Calculated properties

BaSrIn2O5 (barium strontium indium oxide) in Cc, monoclinic, neutral point defect Ba_Sr, 36-atom supercell by GGA-PBE → mean radial shift ⟨Δr⟩ of the defect's first neighbours (negative if inward) 0.082 Å, largest displacement magnitude among host-lattice atoms 0.202 Å
GaAl5As5P in Pm, monoclinic by GGA-PBEsol (remark: doubtful: it includes the strain energy of another functional's geometry) → ΔEf -0.41 eV atom⁻¹
InGaAl2Sb4 (indium gallium aluminum antimonide) in Cm, monoclinic, (010) facet, 11.0 Å thick by r²SCAN → EA 4.15 eV
Zn3SSe2 in P3m1, trigonal by GGA-PBE → unit cell dimension a 3.987 Å, unit cell dimension c 9.786 Å
ZrTaNb4N6 (zirconium tantalum niobium nitride) in Cm, monoclinic by PET-MAD-S 1.6 (machine-learned potential) → GH 205.7 GPa, E_VRH 485.2 GPa, max. Γ phonon freq. (computed cell) 589.3 cm-1, energy relative to the composition-weighted average of TaNb2N3 and ZrNb2N3 in their Amm2 forms -8.848 meV per atom, Poisson's ratio (Voigt–Reuss–Hill average) 0.179, isotropic aggregate VP 7.635 km/s
Co in Fm-3m, cubic by TPSS → electronic density of states near the Fermi level (within about 0.4 eV) 1.064 states/eV per atom, spin polarisation of the electronic states near the Fermi level -71.49 %, maximum local spin moment 1.686 μB [experiment: Co (cubic close-packed (fcc), nanocrystalline, Fm-3m): ordered moment 1.8 μB (film, 21.6 nm, for Co, 300 K, SQUID magnetometry)]
alpha-quartz GeO2 in P3221, Al substituting for Ge, 16.7% Al by GGA-PBEsol → total magnetization of the cell 1 μB, maximum local spin moment 0.227 μB
LiInAsCl in R3m, (11-20) surface, 6.3 Å film by GGA-PBEsol → ionization potential 5.04 eV
CoNiCdGe (cobalt nickel cadmium germanide) in P4mm, tetragonal, (110) facet, 6.0 Å thick by GGA-PBEsol → specific surface energy 1.31 J/m²
ScCu2N2Cl(11-20) surface in P-6m2, hexagonal, 6.3 Å thick by GGA-PBEsol → WF 4.67 eV
Cs2HF in R-3m, (11-20) surface, 8.6 Å film by HSE06@PBE → EA 0.66 eV
GaAl3O6 in R3, Er substituting for Al (site 3 of 3), 1 in 12 by GGA-PBEsol → unit cell dimension a 4.904 Å, unit cell dimension c 13.16 Å, avg. dopant–NN distance (6 neighbors) 2.190 Å, change in cell volume per atom 3.263 %
h-MgO(10-10) surface, 15.1 Å thick by PET-OMAD-S (machine-learned potential) → specific surface energy 1.16 J/m² [experiment: MgO (Fm-3m): mean surface energy 1 J/m² (298 K)]
TiNb3Al2C2 in P3m1, neutral Nb vacancy (site 2 of 3), 32-atom cell by optB88-vdW → electronic density of states near the Fermi level (within about 0.4 eV) 0.357 states/eV per atom
WMoTe2Se2, ultrathin sheet by rev-vdW-DF2 → EA 3.79 eV
NaLiZn3Te4 (sodium lithium zinc telluride) in P-43m, cubic by GGA-PBEsol → ρ 5.018 g/cm^3, average nearest-neighbor distance 2.677 Å, unit cell dimension a 6.246 Å, mean Na–neighbor distance (4 nearest neighbors) 2.789 Å, mean Li–neighbor distance (4 nearest neighbors) 2.620 Å
Sn4S5Te3 in R3m, rhombohedral by MACE-MPA-0 (machine-learned potential) → GH 15.50 GPa, E_VRH 39.29 GPa, elastic constant C11 53.41 GPa, elastic constant C12 22.23 GPa, elastic constant C13 14.63 GPa, elastic constant C33 45.70 GPa
Mo2ZrTi2N5 (molybdenum zirconium titanium nitride) in C2/m, monoclinic by r²SCAN → mean atomic volume 10.3 Å^3/atom
TiTaCN in R3m, rhombohedral by r2SCAN+D3(BJ) → electronic density of states near the Fermi level (within about 0.4 eV) 0.311 states/eV per atom
Sb2S3 in R-3m, rhombohedral, point defect Pb_Sb, doped with 25% lead and biaxially strained by -0.5% in the (0001) plane by PBE+D3(BJ) → unit cell dimension a 3.863 Å, unit cell dimension c 26.91 Å, avg. dopant–NN distance (6 neighbors) 2.871 Å, change in cell volume per atom -1.538 %
TaSn2S3Se3, point defect I_S (site 1 of 3) in a sheet, 1 out of 9 by GGA-PBEsol (remark: doubtful: it includes the strain energy of another functional's geometry) → substitution energy E_sub -0.06 eV
CdAs2O6(11-20) surface in P-31m, trigonal, 7.3 Å thick by GGA-PBEsol → EA 6.09 eV
PdPtS2 (palladium platinum sulfide) in P2/m, monoclinic by MACE-MPA-0 (machine-learned potential) → lowest optical phonon frequency at Γ (imaginary shown as negative) 41.28 cm-1
HfZrN2 (hafnium zirconium nitride) in C2/m, monoclinic, (010) facet, 8.1 Å thick by PW91 (remark: doubtful: it includes the strain energy of another functional's geometry) → specific surface energy 2.82 J/m²
Ta2B (tantalum boride) in I4/mcm, tetragonal by TPSS → electronic density of states near the Fermi level (within about 0.4 eV) 0.443 states/eV per atom
C, point defect P_C in a sheet, 1 out of 32 by HSE (remark: doubtful) → computed largest gap near EF 0.780 eV
PtNiSi2 (platinum nickel silicide) in P4mm, tetragonal, neutral point defect V_Pt, 32-atom supercell by GGA-PBEsol → mean radial shift ⟨Δr⟩ of the defect's first neighbours (negative if inward) -0.072 Å, largest displacement magnitude among host-lattice atoms 0.120 Å
Sn3Ge3SeS2Te3 in Cm, monoclinic by HSE06@PBE → computed band gap 0.28 eV
Y2Sc2AlN5 in R3m by PET-OMat-S (machine-learned potential) → ΔEf -1.63 eV atom⁻¹
cubic ScN(001) surface, 15.8 Å thick by r²SCAN → computed smallest direct gap 0.333 eV [experiment: bulk ScN (rock-salt, Fm-3m): smallest direct gap 2.1 eV]
Hf3Ti3N4O6 in Amm2 by MACE-MPA-0+D3(BJ) (machine-learned potential) → GH 70.55 GPa, E_VRH 185.5 GPa, Poisson's ratio (Voigt–Reuss–Hill average) 0.314
In3GaP4 (indium gallium phosphide) in Cm, monoclinic, (010) facet, 6.1 Å thick by r²SCAN → ionization potential 5.72 eV